formula & symmetry & system & theory & remark & volume per atom [Å³ per atom] & lab value \\
\hline
bismuth ferrite & Pm3̄m & - & r2SCAN meta-GGA & doubtful & 12 & BiFeO3 (R3c): volume = 12.40 Å³/atom (10 K, diffraction) \\
L10 PtNi & P4/mmm & - & GGA-PBE & - & 13 & - \\
AgCaAs & P6̄2m & under biaxial strain of -0.8% in the (0001) plane & GGA-PBE & - & 22 & unstrained AgCaAs (P-62m): volume = 21.32 Å³/atom (diffraction) \\
Al₂LuScSe₆ & P2₁/c & - & r2SCAN meta-GGA & - & 23 & - \\
wurtzite GaN & P63mc & -1% biaxial strain in the (0001) plane & GFN1-xTB (tight binding) & - & 13 & unstrained GaN (P63mc): volume = 11.52 Å³/atom (diffraction) \\
cesium hexafluorotitanate & P3̄m1 & uniaxial strain ε = +2.4% along [11̄00] & DFT-LDA & - & 17 & unstrained Cs2TiF6 (P-3m1): volume = 18.59 Å³/atom (295 K, diffraction) \\
AlBN₂ & P3m1 & under biaxial strain of -2% in the (0001) plane & GGA-PBEsol & - & 8 & - \\
NiCoSi₄ & R3̄m & under biaxial strain of +1% in the (0001) plane & CHGNet 0.3.0 (machine-learned potential) & - & 13 & - \\
K2TaAsO6 & Fm-3m & - & MACE-MPA-0 (machine-learned potential) & - & 12 & - \\
zirconium tetrachloride & P2/c & uniaxial strain ε = -2.4% along [100] & PBE+D3(BJ) & - & 27 & unstrained ZrCl4 (P2/c): volume = 27.82 Å³/atom (diffraction) \\
HfSn3S7Se & P3m1 & - & SevenNet-0+D3(BJ) (machine-learned potential) & - & 22 & - \\
W2Mo2Ge3Si5 & Pm & - & optB88-vdW & - & 15 & - \\
Eu6Ag23P & Fm-3m & - & PBE+U & - & 22 & - \\
cubic PbTiO3 & Pm-3m & - & GGA-PBEsol & - & 12 & PbTiO3 (P4mm): volume = 12.67 Å³/atom (158 K, diffraction) \\
half-Heusler hafnium nickel tin & - & - & GGA-PBEsol & - & 18 & volume = 18.77 Å³/atom (diffraction) \\
ScAlO3 & C2/m & -1.5% uniaxial strain along [100] & GGA-PBEsol & - & 11 & unstrained ScAlO3 (Pnma): volume = 9.30 Å³/atom (293 K, diffraction) \\